DFT results

With r2SCAN meta-GGA, we obtain for S1 Se1 (P3121) a formation energy of 0.05 eV per atom.

Calculations on Chevrel-phase Mo3Se4 with r²SCAN+rVV10 yield a formation energy of -0.59 eV per atom.

With r2SCAN meta-GGA, we obtain for Os11IrSi12 (P1) a formation energy of -0.37 eV per atom.

With r2SCAN meta-GGA, we obtain for tetragonal YOCl (P4/nmm) a formation energy of -3.42 eV per atom. In experiments on YOCl (P4/nmm), the formation enthalpy is -1005 kJ/mol, or -3.472 eV/atom (powder, 298 K, solution calorimetry in 4 N HCl).

Calculations on Be2 C5 Ti4 (P-3m1) with r2SCAN meta-GGA yield a formation energy of -0.79 eV per atom.

Calculations on Pt2 Ta1 (Cmcm) with r2SCAN meta-GGA yield a formation energy of -0.82 eV per atom.

Calculations on La2 Pb1 Se1 (I41/amd) with r²SCAN+rVV10 yield a formation energy of -1.55 eV per atom.

With r2SCAN meta-GGA, we obtain for Ac2 O3 (P-3m1) a formation energy of -3.60 eV per atom.

With GGA-PBEsol, we obtain for ReRhSi3 (Pbcn) a formation energy of -0.60 eV per atom.

Calculations on hexagonal Pd2Ge (P-62m) with r2SCAN meta-GGA yield a formation energy of -0.52 eV per atom.

Calculations on O7 Sn3 Zn1 (Pmn21) with r2SCAN meta-GGA yield a formation energy of -1.81 eV per atom.

With r2SCAN meta-GGA, we obtain for Ba4 Ca1 Cd3 Ga4 Na4 Se16 (I-4) a formation energy of -1.37 eV per atom.

With r2SCAN meta-GGA, we obtain for H3 Li2 Pd2 (Cmmm) a formation energy of -0.36 eV per atom.

Calculations on Br1 Ca2 Na1 Pb1 Se3 (Pmmm) with r2SCAN meta-GGA yield a formation energy of -1.67 eV per atom.

With r²SCAN+U, we obtain for Cs1 Cu1 O1 (I41/acd) a formation energy of -1.09 eV per atom.

With r2SCAN meta-GGA, we obtain for O5 Si2 Tl2 (R32) a formation energy of -2.25 eV per atom.

Calculations on Ga1 Ge1 La1 O5 (P-1) with r2SCAN meta-GGA yield a formation energy of -2.56 eV per atom.

Calculations on Ba1 Be1 Ge1 (P63/mmc) with r2SCAN meta-GGA yield a formation energy of -0.36 eV per atom.

With HSE06 hybrid DFT, we obtain for SrLaAlGeO6 (F-43m) a formation energy of -2.87 eV per atom.

With r²SCAN+rVV10, we obtain for La1 O3 (C2/m) a formation energy of -2.35 eV per atom.

With r²SCANh, we obtain for YMg5Al9C10 (Cm) a formation energy of -0.21 eV per atom.

With GGA-PBEsol, we obtain for Al3 B2 Mo2 (Cmmm) a formation energy of -0.32 eV per atom.

Calculations on Ga2 Os1 (I4/mmm) with r2SCAN meta-GGA yield a formation energy of -0.17 eV per atom.

Calculations on Au1 Bi1 Pb1 S3 (R3m) with rev-vdW-DF2 yield a formation energy of -0.33 eV per atom.

With r2SCAN meta-GGA, we obtain for O8 Sn1 Te3 (Ia-3) a formation energy of -1.28 eV per atom. In experiments on O8 Sn1 Te3 (Ia-3), the formation enthalpy is -1613.7 kJ/mol (cubic, 296 K, Knudsen effusion mass spectrometry).

Calculations on monoclinic Bi3FeMo2O12 with r²SCAN+U yield a formation energy of -1.74 eV per atom.

Calculations on Sm3Ni6Sb5 (P21/m) with r²SCAN+rVV10 yield a formation energy of -0.71 eV per atom.

With r2SCAN meta-GGA, we obtain for Ag1 Mg2 Pd1 (Fm-3m) a formation energy of -0.46 eV per atom.

With r2SCAN meta-GGA, we obtain for Ru2 Si1 (Pnma) a formation energy of -0.40 eV per atom.

With r²SCAN+rVV10, we obtain for SnBi6Sb2Se (R3m) a formation energy of -0.08 eV per atom.

Calculations on tetragonal YC2 with r2SCAN meta-GGA yield a formation energy of -0.36 eV per atom. When YC2 (I4/mmm) is measured, the formation enthalpy is -91 kJ/mol (Knudsen effusion mass spectrometry at 2270-2550 K).

Calculations on C2 Ga1 Hf4 (Cmcm) with r2SCAN meta-GGA yield a formation energy of -0.84 eV per atom.